Simulation summary

DFT-LDA predicts that Rh3Zn2Sb (space group P-3m1, No. 164) (-0.8% [11-20] uniaxial strain) has a mean atomic volume of 14 Å^3/atom.

HSE06+D3(BJ) gives C10H10Cl4N2Pt (space group C2/m, No. 12) a calculated band gap Eg of 2.0 eV.

DFT (PBEsol) gives YGaS3 (space group Pnma, No. 62) a hole conductivity effective mass (directional harmonic mean) of 0.521 m_0.

r2SCAN meta-GGA predicts that Ni12AlAgCu2 (space group P-1, No. 2) (under biaxial strain of +3% in the (010) plane) has a calculated band gap Eg of 0.0 eV.

WC predicts that Cd3Zn2Se2Te3 (space group R3m) (+4.5% shear strain between [1-100] and [0001]) has a calculated band gap Eg of 0.3 eV.

DFT (PBEsol) predicts that Sr2RuFeO6 (space group C2/m, No. 12) has an average DOS within approximately ±0.2 eV of the Fermi level of 0.482 states/eV per atom, a spin polarization near the Fermi level of 27.46 % and a maximum local spin moment of 2.792 Bohr magnetons.

PET-OMat-S (machine-learned potential) gives V2WMn2 (space group R-3m, No. 166) a modulus of rigidity (Hill average) of 91.82 GPa, an isotropic Young's modulus in the Voigt–Reuss–Hill (VRH) scheme of 238.5 GPa, a single-crystal elastic constant C11 of 316.2 GPa, a single-crystal elastic constant C12 of 131.4 GPa, a single-crystal elastic constant C13 of 142.3 GPa and a single-crystal elastic constant C33 of 311.9 GPa.

EAM (force field) gives MoAg4 (space group I4/m, No. 87) a bulk elastic modulus of 104 GPa.

r2SCAN meta-GGA gives TaGaF3 (space group Pm-3m, No. 221) a ρ of 6.834 g/cm3, an average distance from each atom to its closest neighbor of 2.281 Å, a cell parameter a of 4.213 Å and a mean distance d_avg of the 6 nearest atoms from the Ta site of 2.106 Å.

DFT (PBEsol) gives CrFe2Ni5 (space group I4/mmm, No. 139) (under biaxial strain of -2% in the (001) plane) (remark: doubtful) an average DOS within approximately ±0.2 eV of the Fermi level of 0.899 states/eV per atom, a spin polarization near the Fermi level of -63.76 %, a maximum local spin moment of 2.465 Bohr magnetons, a strain energy per atom of 8.383 meV atom⁻¹ and an average in-plane stress (tensile positive) of -6.467 GPa.

LAK gives BaMgAg2As2O8 (space group P-3) (remark: doubtful: it includes the strain energy of another functional's geometry) a formation energy from the elements of -1.9 eV/atom.

PBE0 gives C10H5Cl2NO2 (space group P-1, No. 2) (at p = 3 GPa) a calculated smallest valence-to-conduction band gap at the same k-point of 4.357 eV.

vdW-DF3-opt1 gives TiMoReSe6 (space group Cm, No. 8) (under biaxial strain of -3.6% in the (010) plane) an average DOS within approximately ±0.2 eV of the Fermi level of 0.255 states/eV per atom.

r2SCAN meta-GGA predicts that Pd2CuSn (space group P4/mmm) has an average DOS within approximately ±0.2 eV of the Fermi level of 0.382 states/eV per atom, a mean magnitude of the group velocity on the Fermi surface of 7.124 10⁵ m/s, a modulus of rigidity (Hill average) of 50.08 GPa, an isotropic Young's modulus in the Voigt–Reuss–Hill (VRH) scheme of 135.7 GPa, a single-crystal elastic constant C11 of 201.3 GPa and a single-crystal elastic constant C12 of 128.0 GPa.

optPBE-vdW gives Cu3Al5 (space group C2/m, No. 12) a formation energy from the elements of -0.1 eV/atom.

DFT (PBEsol) predicts that TaW5Re (space group Fmm2, No. 42) has an average DOS within approximately ±0.2 eV of the Fermi level of 0.604 states/eV per atom, a modulus of rigidity (Hill average) of 137.8 GPa, an isotropic Young's modulus in the Voigt–Reuss–Hill (VRH) scheme of 360.4 GPa, a Poisson's ratio νH in the Hill approximation of 0.308, an isotropic aggregate VP of 5.065 km/s and a vt (polycrystal) of 2.668 km/s.

MS0 gives Hf6C2B (space group P-31c, No. 163) a calculated band gap Eg of 0.0 eV.

DFT-LDA gives ε-titanium monoxide (under biaxial strain of -0.75% in the (0001) plane) (remark: doubtful: the average over energy may be far from the value at the Fermi level itself, and can even change the other way) an average DOS within approximately ±0.2 eV of the Fermi level of 0.177 states/eV per atom.

rigid-ion Morse (force field) gives zirconia (space group Pnma, No. 62) a mean atomic volume of 22 Å^3/atom. As measured, ZrO2 (P21/c) has a volume of 11.74 Å³/atom (diffraction).

DFT (PBEsol) gives Co2AgS4 (space group Fd-3m, No. 227) (at p = 7.5 GPa) a calculated band gap Eg of 0.0 eV.

r2SCAN meta-GGA gives Zr5VC6 (space group C2/m, No. 12) (under biaxial strain of -2.25% in the (001) plane) a mean atomic volume of 12 Å^3/atom.

r2SCAN meta-GGA gives Ba3Cd2P4 (space group C2/m, No. 12) an average DOS within approximately ±0.2 eV of the Fermi level of 0.293 states/eV per atom.

r2SCAN meta-GGA predicts that ilmenite-type ZnSnO3 (space group R-3) has a mean atomic volume of 11 Å^3/atom.

r2SCAN meta-GGA predicts that NpB2Si (space group R-3m) (remark: doubtful: it includes the strain energy of another functional's geometry) has a formation energy from the elements of 0.1 eV/atom.

r2SCAN+D3(BJ) gives n-decane (C10H22) (at p = 1 GPa) a calculated smallest valence-to-conduction band gap at the same k-point of 7.321 eV.

DFT (PBEsol) predicts that AuPbAs (space group P213, No. 198) has a mean atomic volume of 23 Å^3/atom.

rev-vdW-DF2 predicts that trippkeite (copper(II) metaarsenite) (under biaxial strain of -1.5% in the (110) plane) has a mean atomic volume of 15 Å^3/atom. Measurements on unstrained CuAs2O4 (P42/mbc) find a volume of 14.69 Å³/atom (diffraction).

SevenNet-l3i5 (machine-learned potential) gives Au6Mn5 (space group Immm, No. 71) (at p = 8 GPa) (remark: doubtful: it relaxed to a cell whose proportions differ from the given one's by over 8%) a mean atomic volume of 17 Å^3/atom.

HSE06 hybrid DFT gives dicalcium manganate (space group I4/mmm, No. 139) (remark: not the ground state) a maximum local spin moment of 2.810 Bohr magnetons. Experimentally, it has an ordered moment of 2 μB (tetragonal, for Mn, 4.2 K).

HSE06+D3 predicts that C6H18AlCl3N2 (space group Pnma, No. 62) (-1% [100] uniaxial strain) has a mean atomic volume of 10 Å^3/atom. Measurements on unstrained C6H18AlCl3N2 (Pnma) find a volume of 10.38 Å³/atom (203 K, diffraction).

HSE06+D3(BJ) gives C16H8S3 (space group P212121) (remark: doubtful: it includes the strain energy of another functional's geometry) a formation energy from the elements of 0.1 eV/atom.

r2SCAN meta-GGA gives PdCo2Pt5Ni2 (space group P2/m, No. 10) (+1% [100] uniaxial strain) a largest Ni–ligand distance in the first coordination shell of 2.769 Å and an average transverse strain of -0.269 %.